SnH2F2 (space group C2/c), at 1 GPa by DD-RSH-CAM => calculated E_g 7.9 eV
ScLaCd6 (space group P4/mmm) by M06-SX => calculated E_g 0.0 eV
AlNiRh (space group P3m1) by HSE06 => calculated E_g 0.0 eV
Sn2Zn2Sr3 (space group Immm), +1.5% biaxial strain in the (001) plane by BEEF-vdW => calculated E_g 0.0 eV
PtSn2TaS8 (space group P2/m), +0.5% biaxial strain in the (001) plane by rev-vdW-DF2 => calculated E_g 0.0 eV
BiSeI (space group P21/m), -0.5% biaxial strain in the (100) plane by LAK => calculated E_g 1.9 eV; vs experimental value: unstrained BiSeI (Pnma): optical gap = 1.32 eV (light polarised E perpendicular to c)
hexaiodobenzene (C6I6) by HSE06+D3 => calculated E_g 2.1 eV
CoFeY2Ge4 (space group C2) by HISS => calculated E_g 0.0 eV
Mn2PbHgTe4 (space group C2/m) by HSE06 => calculated E_g 0.0 eV
FeTiAs (space group P-62m) by r2SCAN => calculated E_g 0.0 eV
Al6MoNb (space group P4/mmm), -1.5% uniaxial strain along [001] by HSEsol => calculated E_g 0.0 eV
ZnLi2SiS2Te2 (space group C2) by HSE06 => calculated E_g 2.7 eV
TaBiBa2O6 (space group C2/m), +1.5% uniaxial strain along [001], other dimensions held by GW (G0W0 from HSE06) => calculated E_g 3.8 eV; vs experimental value: TaBiBa2O6 (R-3): band gap = 3.2 eV (film, 40 nm, optical absorption)
C6H12N4O8Si (space group P-1) by rVV10 => calculated E_g 3.3 eV
AuRbO2 (space group Cmcm) by HSE06@PBE => calculated E_g 3.2 eV
Ni3FeS4 (space group P-43m) by PBEsol => calculated E_g 0.0 eV
C4H11NO2S (space group Pmn21), +2.25% shear strain between [100] and [001] by evGW0@r2SCAN => calculated E_g 9.3 eV
SnCa2Ba (space group Cmcm) by HSE06 => calculated E_g 0.0 eV
CO2-I by M08-SO => calculated E_g 11.1 eV
Tl2NbO3F (space group I4mm), -1% uniaxial strain along [100] by r2SCAN => calculated E_g 2.2 eV
Hf3Pb2CaO9 (space group Cmmm), at 4.5 GPa by TM => calculated E_g 3.1 eV
ZnO (space group P3m1), +2.4% biaxial strain in the (0001) plane by BLYP => calculated E_g 0.8 eV; vs experimental value: unstrained ZnO (wurtzite, P63mc): band gap = 3.2 eV
TiZr3S8 (space group P-43m) by HSE12 => calculated E_g 1.8 eV
GaPd4La (space group Cmmm) by LDA => calculated E_g 0.0 eV
Ga2SiO5 (space group Pnma) by r2SCAN => calculated E_g 4.2 eV
Na3PO4 (space group I-42m), on the lattice of Ag3PO4 by r2SCAN+D4 => calculated E_g 4.2 eV
Pb2ZnS2Se (space group Cmc21), -1% biaxial strain in the (001) plane by HSE06 => calculated E_g 1.5 eV
Bi3SbSe2Te4 (space group Pm), -1% biaxial strain in the (010) plane by r2SCAN50 => calculated E_g 2.1 eV
Zn3Cd2Mg3O8 (space group Cm), at 12 GPa by r2SCAN => calculated E_g 1.0 eV
C28H22O2S4 (space group P21/c), at 0.5 GPa by rVV10 => calculated E_g 1.0 eV
C2N2O2Se (space group Pnma), at 1 GPa by rVV10 => calculated E_g 1.6 eV
Ag4Au (space group Immm) by PBEsol => calculated E_g 0.0 eV